Pd3AgS4 (space group P42/m), (121) surface plane / DFT-r2SCAN / surface energy γ: 0.72 J m-2
GaCuNi3 (space group Pnma) / DFT-r2SCAN / formation energy from the elements: -0.19 eV per atom
BaGe2O5 (space group Cmce) / a search for surface states (r2SCAN) / calculated in-gap extent of unoccupied surface states below the bulk CBM: 0.00 eV / calculated intrusion of filled surface bands into the bulk gap: 0.01 eV / calculated part of the energy gap Eg taken up by surface states: 0.01 eV
Ge3Te2Se (space group P-3m1) / DFT-HSE06 / calculated VBM–CBM gap: 0.45 eV
Hf5Si3N (space group P63/mcm), O at an interstitial site (O_i) / DFT-r2SCAN (remark: with one N atom pushed out of its site, with the framework broken) / binding energy of a single interstitial O atom: 2.78 eV
Al2BaTe2Se2 (space group Cccm) / DFT-HSE06 / calculated VBM–CBM gap: 2.89 eV
Sr2Ca4N3Cl3 (space group P-3m1) / DFT-HSE06 / calculated VBM–CBM gap: 3.21 eV
Ga2ZnSc3 (space group P-3m1), (10-18) surface plane / DFT-r2SCAN / surface energy γ: 1.43 J m-2
Ga (space group Fm-3m) / DFT-r2SCAN / formation energy from the elements: 0.14 eV per atom
CdBeGe2As4 (space group I-4), start: r²SCAN / G0W0@r2SCAN / smallest direct energy gap from single-shot GW with r²SCAN orbitals and eigenvalues: 1.18 eV / ΔEg (direct minus fundamental, G0W0 from r²SCAN): 0.03 eV
ScMn6Ge6 (space group P6/mmm), (0001) surface / RPBE / vacuum work function: 4.72 eV
WAl7Ag8O16 (space group P-3m1) / DFT-r2SCAN (remark: the magnetic order is undecided) / net magnetic moment μ: 0.08 Bohr magnetons per atom
Hf8C5 (space group R-3m) / DFT-r2SCAN / net magnetic moment μ: 0.00 Bohr magnetons per atom
ilmenite-type NiMnO3 (space group R-3) / DFT-r2SCAN / mean atomic volume: 9.3 Å³/atom
Ru3Sc5 (space group P63/mcm) / DFT-PBEsol / formation energy from the elements: -0.41 eV per atom
Te (space group I4/mmm) / r2SCAN+D4 / net magnetic moment μ: 0.00 Bohr magnetons per atom
Sc6O5 (space group C2/m), (10-1) surface plane / DFT-r2SCAN (remark: on (10−1), next to Sc) / dissociation barrier of adsorbed H2 (r2SCAN): 0.35 eV / r2SCAN activation energy for H2 dissociation from the gas phase: 0.182 eV / r2SCAN energy of H2 fragments coadsorbed on neighboring sites: -0.88 eV / r2SCAN transition-state energy for H2 dissociation: 0.18 eV
MoCaO4 (space group I41/amd) / DFT-HSE06 / calculated VBM–CBM gap: 5.27 eV [expt.: MoCaO4 (tetragonal scheelite, I41/a): band gap = 3.79 eV (powder, UV-vis diffuse reflectance)]
Nb4YS8 (space group P63/mmc), (0001) surface plane / DFT-r2SCAN / surface energy γ: 0.81 J m-2
Ta16SnNi7O48 (space group P-1) / r2SCAN+U (remark: the magnetic order is undecided) / largest local moment: 1.72 Bohr magnetons / net magnetization: 0.03 T / FM stabilisation energy against the most favourable competing order: -3 meV per magnetic atom
Y4C2Cl5 (space group C2/m) / r2SCAN+rVV10 / shear modulus μ: 23 GPa / E: 58 GPa
MgB2C2 (space group I4/mcm), (001) surface / DFT-r2SCAN / surface energy γ: 0.99 J m-2
Pt4Ni5 (space group I4/mmm) / r2SCAN+rVV10 / net magnetic moment μ: 0.65 Bohr magnetons per atom
Bi2Au2Ba (space group P21/m), neutral vacant Bi site (Vac_Bi) / r2SCAN+rVV10 / vacancy-induced change in total magnetic moment: 0.00 Bohr magnetons
Zr3Ga2 (space group P4/mbm) / DFT-r2SCAN / theoretical density: 6.86 g/cc / energy above the lowest-energy combination of other phases: -10 meV per atom / E_coh: 5.17 eV per atom / total density of states (TDOS) at EF: 0.66 per eV per atom
Mn2Fe3Ga3 (space group Cmmm), (221) surface, slab: large / RPBE / DFT (RPBE) adsorption energy for H*: -0.76 eV / DFT (RPBE) adsorption energy for N*: -0.58 eV / hydrogen adsorption energy minus nitrogen adsorption energy calculated with the RPBE functional: -0.18 eV
Ni8GaB15O32 (space group P1) / r2SCAN+U / largest local moment: 1.72 Bohr magnetons / net magnetization: 0.00 T / FM stabilisation energy against the most favourable competing order: -6 meV per magnetic atom
TiPrGe (space group P4/nmm), (001) surface plane / learned potential, on a structure that it relaxed and DFT didn't / E_ads of CO (MLIP energy and geometry, no DFT relaxation): -1.30 eV
AlIr2Mg (space group Fm-3m), (311) surface plane / DFT-r2SCAN / surface energy γ: 2.58 J m-2
V2Ti (space group I4/mmm) / r2SCAN+rVV10 / formation energy from the elements: -0.01 eV per atom
Ir2CaGe2 (space group I4/mmm) / DFT-r2SCAN / net magnetic moment μ: 0.00 Bohr magnetons per atom
orthorhombic MnGdO3 / r2SCAN+U / ΔG_OH*: 0.03 eV / overpotential for the oxygen evolution reaction (OER): 0.65 V / reaction free energy of the OH* → O* step: 1.59 eV / absolute deviation of ΔG_O − ΔG_OH from 1.6 eV: 0.01 eV